DFT results

* calcite-type ytterbium borate: r2SCAN volume 11.4 Å³ per atom; vs experiment: YbBO3 (P63/mcm): volume 10.53 Å³/atom (diffraction)
* WSnHfSe$_{6}$ (P1): r2SCAN+rVV10 volume 24.8 Å³ per atom